DFT results

GFN1-xTB (tight binding) predicts that Nb2MoWS4Se4 [Pm] has a computed energy band gap of 0.00 eV.
r2SCAN+rVV10 predicts that a hexagonal Mn3Sn(0001) slab [P6_3/mmc] (t_film = 6.4 Å) has a computed energy band gap of 0.00 eV.
r²SCAN gives the (110) surface of Si2N2O [Cmc21] (18.9 Å film) a computed energy band gap of 4.34 eV.
When bulk CuP2 (P21/c) is measured, the band gap is 1.51 eV (optical absorption edge at room temperature). GGA-PBE predicts that a monoclinic CuP2(110) slab [P2_1/c] (t_film = 3.5 Å) has a computed energy band gap of 0.38 eV.